## Mn2HgSb2 in I4/mmm
r2SCAN meta-GGA results
largest atom-resolved magnetic moment: 4.16 Bohr magnetons
magnetization: 0.00 T
energy gain of the FM state over the most stable alternative spin configuration: -286 meV per magnetic atom

## TiMnIr2 in Fm-3m
r2SCAN+rVV10 results
largest atom-resolved magnetic moment: 3.92 Bohr magnetons
magnetization: 1.00 T
magnitude of the spin polarization at the Fermi level: 14 %
energy gain of the FM state over the most stable alternative spin configuration: 64 meV per magnetic atom

## CsCr2F6 in C2/m
r2SCAN+U results
largest atom-resolved magnetic moment: 3.14 Bohr magnetons
magnetization: 0.57 T
magnitude of the spin polarization at the Fermi level: 100 %

## Fe3Rh in R-3m
r2SCAN meta-GGA results
largest atom-resolved magnetic moment: 3.02 Bohr magnetons
magnetization: 2.21 T
magnitude of the spin polarization at the Fermi level: 25 %
energy gain of the FM state over the most stable alternative spin configuration: 158 meV per magnetic atom
experiment: Fe0.75Rh0.25 (alloy): saturation moment per atom 2.39 μB (0 K)

## Be5Co3O8 in C2
r2SCAN+U results
largest atom-resolved magnetic moment: 2.41 Bohr magnetons
magnetization: 0.00 T
energy gain of the FM state over the most stable alternative spin configuration: -83 meV per magnetic atom

## h-YMnO3 in P6_3cm
r2SCAN meta-GGA results
remark: the magnetic order is undecided
largest atom-resolved magnetic moment: 3.17 Bohr magnetons
magnetization: 0.25 T
energy gain of the FM state over the most stable alternative spin configuration: -39 meV per magnetic atom
experiment: ordered moment 3.09 μB (for Mn, at 1.5 K, by neutron diffraction, on a powder); YMnO3 (hexagonal, P63cm): saturation moment per atom 0.04 μB (in a saturating field, average per Mn over oxygen-deficient strained film on Al2O3 with coexisting ferromagnetic and antiferromagnetic regions, SQUID magnetometry)

## V7O15 in C2/m
r2SCAN+U results
remark: the magnetic order is undecided
largest atom-resolved magnetic moment: 1.29 Bohr magnetons
magnetization: 0.23 T
magnitude of the spin polarization at the Fermi level: 100 %

## TaTe2 in Cm
r2SCAN+rVV10 results
largest atom-resolved magnetic moment: 0.31 Bohr magnetons
magnetization: 0.05 T
magnitude of the spin polarization at the Fermi level: 69 %
energy gain of the FM state over the most stable alternative spin configuration: 0.0 meV per magnetic atom